Q: What does G0W0 with spin-orbit coupling give for Zn2SeCl2 in C2?
A: The calculated energy gap is 4.44 eV.

Task: estimate the DFT (r2SCAN) result for LaIn2 in P6/mmm.
Answer: calculated energy gap 0.00 eV

Task: estimate the hybrid DFT (HSE06) result for MgZnTe2 in I-42d.
Answer: calculated energy gap 2.79 eV

Q: What does DFT (r2SCAN) give for NdY2O3Br3 in P4/nmm (remark: 4f levels left out)?
A: The calculated energy gap is 4.92 eV.

Task: estimate the hybrid DFT (HSE06) result for HgZn3O4 in C2.
Answer: calculated energy gap 2.32 eV

Task: estimate the hybrid DFT (HSE06) result for CaIn2Te4 in I-42m.
Answer: calculated energy gap 1.53 eV

Q: What does G0W0 with spin-orbit coupling give for Sb2O2(CO3) in Cc?
A: The calculated energy gap is 5.45 eV.

Q: What does hybrid DFT (HSE06) give for LuNbO4 in I41/amd?
A: The calculated energy gap is 5.64 eV.

Task: estimate the HSE06+D3 result for LuSeBr in Pmmn.
Answer: calculated energy gap 3.05 eV

Q: What does hybrid DFT (HSE06) give for cubic Sr2CdWO6?
A: The calculated energy gap is 4.49 eV.

Task: estimate the hybrid DFT (HSE06) result for BiCdO2I in Cmcm.
Answer: calculated energy gap 2.42 eV
Experiment gives BiCdO2I (alloy, I4/mmm) a band gap of 2.52 eV (nanostructure, optical absorption edge).

Task: estimate the hybrid DFT (HSE06) result for NaGe2H2(OH) in R-3m.
Answer: calculated energy gap 1.94 eV